DFT results

- cubic perovskite NbBaO3, +1% biaxial strain in the (110) plane: LDA density of electronic states g(E) within roughly 0.2 eV on either side of the Fermi level 0.251 states/eV per atom
- AgLuS2 (I41md), at 1.5 GPa: BLYP+D3 (remark: doubtful) V/N 20.5 Å3/atom
- In2B2PAs3 (Cm), -0.75% biaxial strain in the (010) plane: r²SCAN (remark: doubtful: the gap is so narrow that the bands may be crossed or inverted) calculated E_g (direct) 0.062 eV
- stannite Cu2MnSnS4 (I-42m), +1% uniaxial strain along [001], other dimensions held: GGA-PBEsol density of electronic states g(E) within roughly 0.2 eV on either side of the Fermi level 0.150 states/eV per atom, spin polarization P close to the Fermi level 26.91 %, largest atomic spin magnetic moment 4.009 μ_B, strain energy E_s 0.442 meV atom⁻¹, axial stress under uniaxial loading (tensile positive) 0.928 GPa [experiment: Cu2MnSnS4 (I-42m): ordered moment 4.28 μB (for Mn, at 2 K, by neutron diffraction, on a single crystal)]
- Mn2B2Al MAB phase (Cmmm): PET-OMat-S (machine-learned potential) formation enthalpy -0.50 eV per atom
- MoNb4Hf4 (I4/mmm), +2.4% uniaxial strain along [100], other dimensions held: GGA-PBEsol density of electronic states g(E) within roughly 0.2 eV on either side of the Fermi level 1.475 states/eV per atom, strain energy E_s 6.788 meV atom⁻¹, axial stress under uniaxial loading (tensile positive) 4.890 GPa
- Co4Cu (I4/m): MACE-MPA-0 (machine-learned potential) formation enthalpy 0.09 eV per atom
- Al4GaP4As (I-4): PBEsol+D3(BJ) (remark: doubtful) m_e* 0.32 mₑ
- Sc2Mg2O5 (P63/mmc), -1.5% uniaxial strain along [1-100]: r2SCANh calculated energy gap 4.25 eV
- Au5PtPdFe (Pmm2): MS-PBEl (remark: not the ground state; doubtful: it includes the strain energy of another functional's geometry) formation enthalpy 0.00 eV per atom
- Ga5CoLa (P4/mmm): PET-OMat-S (machine-learned potential) V/N 18.9 Å3/atom
- GeSi7C2 (R3m), -1.5% biaxial strain in the (11-20) plane, other dimensions held: r²SCAN mean nearest-neighbour (NN) spacing 2.099 Å, shortest Ge–X distance (X in the first shell) 1.976 Å, maximum first-shell bond length around germanium 2.138 Å
- Al3Ga2N5 (Imm2), +6.75% shear strain between [001] and [100]: HSE06 mean nearest-neighbour (NN) spacing 1.881 Å, shortest Al–X distance (X in the first shell) 1.865 Å, maximum first-shell bond length around aluminum 1.925 Å
- C12H14N4O6Zn (P-1): HSE06+D3(BJ) (remark: doubtful) m_h* (harmonic average over directions) 2.821 mₑ
- GaMgSiN3 (Cc), +2% biaxial strain in the (001) plane: PBE0 calculated energy gap 5.38 eV
- AuK2Rb2Br2Cl (P2/m): r²SCAN (remark: doubtful) m_h* (harmonic average over directions) 1.994 mₑ
- MoGd2O6 (I-42m), at 8 GPa: r²SCAN magnetization M 1.56 μB/atom
- MoW3O12 (I4mm), -1.2% uniaxial strain along [100]: TASK calculated energy gap 1.04 eV
- Cu8Ta (I4/mmm): r²SCAN (remark: doubtful: it includes the strain energy of another functional's geometry) formation enthalpy 0.14 eV per atom
- L12 InPt3, -1.6% uniaxial strain along [110]: GGA-PBEsol density of electronic states g(E) within roughly 0.2 eV on either side of the Fermi level 0.737 states/eV per atom, average electron speed at the Fermi level 3.987 10⁵ m/s, strain energy E_s 3.062 meV atom⁻¹, axial stress under uniaxial loading (tensile positive) -4.015 GPa
- ZnV2O4 (R3m), no spin: vdW-DF2 density of electronic states g(E) within roughly 0.4 eV on either side of the Fermi level 0.548 states/eV per atom
- Cu2W2NbTa3 (Pmm2): r²SCAN density of electronic states g(E) within roughly 0.2 eV on either side of the Fermi level 0.843 states/eV per atom
- MoKCsBr6 (F-43m), on the lattice of CsKUBr6: HISS magnetization M 0.22 μB/atom
- FePbIn2Cl6 (R-3): GGA-PBEsol spin polarization P close to the Fermi level -100 %, largest atomic spin magnetic moment 3.413 μ_B
- Al5Ni2PtCo2 (P4/mmm): PBEsol+DMFT largest lasting magnetic moment of any d shell in the paramagnetic regime 0.151 μ_B, largest instantaneous d-shell magnetic moment 1.326 μ_B, quasiparticle mass enhancement factor m*/m_b 1.226
- ScRuNiGe2 (I-4m2): OFR2 (remark: doubtful: it includes the strain energy of another functional's geometry) formation enthalpy -0.54 eV per atom
- Al2NAs (R-3m): PET-OMat-S (machine-learned potential) V/N 16.1 Å3/atom
- CmCl3 (P63/m), +1.2% shear strain between [11-20] and [1-100]: LDA+U+SOC largest atomic spin magnetic moment 6.418 μ_B, maximum absolute local orbital moment 0.112 μ_B
- RhMnTe (F-43m): WC magnetization M 1.34 μB/atom
- monoclinic gallium(III) sulfide (Cc): HSE06 calculated energy gap 3.00 eV [experiment: band gap 2.8 eV]
- MnCd3Te4 (R3m): SevenNet-l3i5 (machine-learned potential) formation enthalpy -0.38 eV per atom
- Al4ZrHf (F-43m): r²SCAN V/N 17.3 Å3/atom